DFT results

Bi6MoO9Cl6 (P21/m) by r2SCAN+D4 → formation energy from the elements -1.58 eV atom⁻¹
OsPTe (P21/c), elements: metals by r2SCAN → formation energy of the most stable exchange antisite pair 7.04 eV
(100)-oriented Cd6GeTe8 surface (Imm2) by r2SCAN+rVV10 → ionization potential 5.06 eV
vanadium tungsten rhenium oxide VW2ReO12 (P-1) by r2SCAN → formation energy from the elements -2.15 eV atom⁻¹
Zr-Zn-Tl compound ZrZnTl (P63/mmc) by r2SCAN → bulk elastic modulus 103 GPa
silver magnesium indium oxide AgMg2InO4 (P-3m1), (10-10) surface plane by r2SCAN → ionization potential 4.75 eV
cesium scandium indium fluoride Cs2ScInF6 (Fm-3m) by r2SCAN → bulk elastic modulus 38 GPa
scandium rhodium silicide ScRh2Si2 (I4/mmm), (001) surface plane by RPBE → E_ads(H) from RPBE -0.26 eV
W24N47Cl (C2) by r2SCANh → calculated fundamental gap including spin–orbit effects 0.89 eV, mass per unit volume 5.84 g/cm3, ΔE vs. competing phases 220 meV atom⁻¹
zirconium germanide Zr5Ge4 (P41212) by r2SCAN → formation energy from the elements -0.92 eV atom⁻¹
thorium palladium gold silicide ThPdAuSi2 (I-4m2) by r2SCAN → formation energy from the elements -0.80 eV atom⁻¹
Y2AgGaO5 (P31m) by evGW0 → calculated bandgap 4.46 eV
potassium molybdenum oxide K2Mo3O10 (C2/c) by HSE06 → calculated direct band gap 4.85 eV
InNHF (P21) by HSE06+D3 → formation energy from the elements -1.04 eV atom⁻¹
Cu16Cd7PdSi8Te8S24 (Cm) by r2SCANh → mean atomic volume 21.0 Å³ per atom
Cu2Be3B (R-3m), (10-11) surface by PBEsol → surface energy 1.82 J m⁻²
Co2Ga2Rh3Te8 (P-3m1) by r2SCAN+rVV10 → G-modulus 22 GPa, elastic modulus 59 GPa
GeAs (C2/c) by HSE06 → calculated direct band gap 1.83 eV, calculated fundamental gap including spin–orbit effects 1.77 eV; vs observed: GeAs (monoclinic layered, C2/m): band gap = 0.8 eV (single crystal, 77 K, scanning tunnelling spectroscopy)
monoclinic Ga2S3 by r2SCAN+rVV10, without spin-orbit coupling, averaged at 300 K, over all directions → direction-averaged hole mass 1.31 m_e
spinel Co2MnS4 by r2SCAN → largest site-resolved magnetic moment 3.90 μ_B, volume magnetization μ_0M 0.00 T, energy of the lowest non-ferromagnetic order relative to the ferromagnetic state -66.4 meV per magnetic atom
manganese chromium oxide Mn4CrO8 (C2/m) by r2SCAN+U → mass per unit volume 4.46 g/cm3
CuMnPO4 (Cmcm) by r2SCAN+U → bulk elastic modulus 136 GPa
rubidium sodium nickel arsenide RbNaNiAs2 (Cmcm) by HSE06 → net magnetic moment μ 0.00 Bohr magnetons per atom
LaSiC6 (P2/m) by r2SCAN+D4 → net magnetic moment μ 0.00 Bohr magnetons per atom